DFT results

TaW2Mo2 in Cm was studied in DFT-PBEsol, where its density of states within about 0.2 eV of the Fermi level equals 0.421 states/eV per atom.

Sr2AuGaO4 in P4/mmm was studied in PBE+D4, where its density of states within about 0.2 eV of the Fermi level equals 0.145 states/eV per atom.

AgNiAsCl in R3m (pressure: 10 GPa) was studied in DFT (r2SCAN), where its density of states within about 0.2 eV of the Fermi level equals 0.518 states/eV per atom and its mean Fermi velocity equals 3.436 10⁵ m/s.

Within PET-MAD-S 1.6 (machine-learned potential), Ga2AlN3 in Immm (-3% uniaxial strain along [100], other dimensions held) is found to have an energy relative to the unstrained cell of 14.97 meV/atom and a uniaxial stress, positive in tension of -18.49 GPa.

ZrSSe in P3m1 was studied in hybrid DFT (HSE06), where its calculated band gap equals 1.09 eV. In the lab, ZrSSe (alloy, P-3m1) shows a band gap of 1.32 eV (optical absorption).

Within DFT (LDA), HfSnGe2O8 in Cmm2 is found to have a calculated smallest direct gap of 1.548 eV.

Within DFT-PBEsol, MnZnTe2 in P-4m2 is found to have a mean electron mass of 0.66 m_e.

Within DFT-PBE, TlCl in Fm-3m (+2.25% strain applied along the [001] axis) is found to have a density of 5.665 g/cm³, a mean distance to the nearest neighbour of 3.247 Å, a shortest distance from Tl to its first shell of neighbours of 3.247 Å, a longest distance from Tl to its first shell of neighbours of 3.334 Å and a mean transverse strain of -0.413 %. In experiments on unstrained TlCl (NaCl structure, Fm-3m), the density is 6.37 g/cm³.

PdCuSn8 in C222 (+2.4% strain applied along the [100] axis) was studied in PBE+SOC, where its density of states within about 0.2 eV of the Fermi level equals 0.412 states/eV per atom.

Within RPBE+D3, SnSiC2 in P3m1 ((0001) biaxial strain, ε = -0.75%) is found to have a volume of 13.1 Å³/atom.

Na4MgAu in I422 was studied in DFT-PBEsol, where its lattice constant a equals 7.827 Å, its lattice constant c equals 5.396 Å, its density equals 3.147 g/cm³, its mean distance to the nearest neighbour equals 3.052 Å, its shortest distance from Mg to its first shell of neighbours equals 2.698 Å and its longest distance from Mg to its first shell of neighbours equals 2.698 Å.

Cr3Si in Fm-3m was studied in DFT-PBE (remark: doubtful), where its net moment equals 0.46 μB/atom.

Within SevenNet-0 (machine-learned potential), Na2Ti3Cl8 in R-3m is found to have an energy of formation of -1.61 eV/atom.

In2Ga2AlP5 in R3m was studied in DFT (r2SCAN), where its lattice constant a equals 3.982 Å, its lattice constant c equals 49.00 Å, its density equals 4.078 g/cm³, its mean distance to the nearest neighbour equals 2.408 Å, its shortest distance from Al to its first shell of neighbours equals 2.366 Å and its longest distance from Al to its first shell of neighbours equals 2.413 Å.

Within DFT-PBEsol, In4GaP5 in Imm2 (-1.5% strain applied along the [001] axis) is found to have a volume of 24.1 Å³/atom.

Within SCAN, LuNbO4 in P21 is found to have an energy of formation of -3.42 eV/atom.

Within HSE06@PBE, SnSO4 in Pnma is found to have a calculated band gap of 5.15 eV.

Au2NiSn in F-43m was studied in DFT (LDA), where its calculated band gap equals 0.00 eV.

L12 TiPt3 in Pm-3m (+2.4% biaxial strain in the (001) plane) was studied in DFT-PBEsol, where its density of states within about 0.2 eV of the Fermi level equals 0.459 states/eV per atom, its mean Fermi velocity equals 2.591 10⁵ m/s, its energy relative to the unstrained cell equals 17.87 meV/atom and its mean in-plane stress, positive in tension equals 7.892 GPa.

SbTaC2 in R3m was studied in r2SCAN+rVV10, where its lowest optical phonon at the zone centre (negative if imaginary) equals 75.54 cm⁻¹.

Within DFT (r2SCAN), AlCl3 in P321 is found to have a calculated smallest direct gap of 3.557 eV.

MgN2 in I4/mmm was studied in DFT-PBEsol, where its density equals 2.957 g/cm³, its mean distance to the nearest neighbour equals 1.550 Å, its lattice constant a equals 3.287 Å, its lattice constant c equals 5.438 Å and its mean distance from the Mg site to its 10 nearest neighbours equals 2.345 Å.

Within MACE-MPA-0 (machine-learned potential), RuCu2Al in P4/mmm is found to have a volume of 12.9 Å³/atom.

Within DFT-PBEsol, Mg2Zn3O5 in Imm2 is found to have a mean electron mass of 0.24 m_e.

Within DFT (r2SCAN), Y2AlN3 in P-3m1 (pressure: 10 GPa) is found to have a volume of 11.9 Å³/atom.

Within DFT (LDA), Al5InSb6 in P31m ((0001) biaxial strain, ε = +2%) is found to have an energy relative to the unstrained cell of 8.440 meV/atom and a mean in-plane stress, positive in tension of 2.238 GPa.

SnSi3 in Fmm2 (+3% strain along the [001] axis, no transverse cell relaxation) was studied in DFT-PBEsol (remark: without LO-TO splitting), where its top optical phonon equals 456 cm-1.

CdB4Ga in Pmmm was studied in DFT (LDA), where its density of states within about 0.2 eV of the Fermi level equals 0.256 states/eV per atom.

W2TiMoSe8 in Pmm2 ((010) biaxial strain, ε = -1%) was studied in GFN1-xTB (tight binding) (remark: doubtful: the cell isn't fully relaxed), where its volume equals 18.4 Å³/atom.

Within DFT-PBE, TaVCSi in R3m is found to have an energy of formation of -0.40 eV/atom.

AlB5P6 in Cm was studied in DFT-PBE, where its mean distance from the B site to its 4 nearest neighbours equals 2.004 Å.

Within GLLB-SC, zinc-blende GaP ((001) biaxial strain, ε = +1.2%) is found to have a hole mass (harmonic mean over directions) of 0.222 m_e. Experiment gives unstrained GaP (F-43m) a hole mass of 0.6 m_e (single value).